Simulation summary

SrTi2Al20 (space group Fd-3m) by r2SCAN -> volume 17.2 Å³ per atom
lead tetrafluoride (PbF₄) (space group I4/mmm), (001) facet by r2SCAN+rVV10 -> semilocal ionisation energy 11.10 eV, semilocal electron affinity 8.64 eV
H in the Ir matrix with 10000 ppm Ru solute at +0.4 GPa and a temperature of 480 °C by our DFT code (LDA) (remark: positive pressure is hydrostatic tension) -> migration barrier 0.507 eV, trap's binding energy 0.0724 eV, log10 of the apparent D in m²/s -10.04, log10 of the apparent Sieverts' constant in mol/(m³ Pa^½) -4.73
Th3P4 (space group I-43d) by r2SCAN -> net moment 0.00 μB per atom
BaLaBrF₄ (space group R3m) by a calculation of Ce³⁺'s light (PBEsol ΔSCF and a learned potential's force constants) -> width of each of Ce³⁺'s two emission bands at 300 K 257 meV
BaAc2Pd3 (space group Cmcm), (010) surface by r2SCAN+rVV10 -> work function 1.99 eV
Pb₂ZnF₆ (space group P4₂/ncm) by r2SCAN -> energy of formation -2.58 eV per atom
LaRhGa (space group Pnma) by r2SCAN -> volume 20.7 Å³ per atom
knock-on displacement of Zn in GaN at a strain of −1% by PBEsol -> energy of the Frenkel pair 8.24 eV, pair's relaxation volume 11.9 Å³
Y₄Te₃S₄ (space group C2/m) by r2SCAN -> net moment 0.00 μB per atom
(NH₄)₂Zn₂P₆O₁₈·8H₂O (space group P1̄) by r2SCAN+rVV10 -> volume 9.3 Å³ per atom [lab value: volume 9.66 Å³/atom (diffraction)]
MgMo₂S₇ (space group P4̄2₁m) by HSE06 -> theoretical least direct gap 2.16 eV
1100 °C-grown MoS₂ + 20% WS₂ alloy (anion share 0.9, Nb dopant at 10^20.26 atoms/cm³) by VASP (PBEsol) (remark: an upper limit) -> log10 of the compensating charge per cm³ 12
rock-salt yttrium mononitride by PBE -> net moment 0.00 μB per atom
La₂NiPd (space group Amm2), (001) facet by PBE -> adsorption energy of N by PBE -1.36 eV
La2Ru2Al3 (space group I213), (110) surface by r2SCAN -> surface energy 0.60 J/m²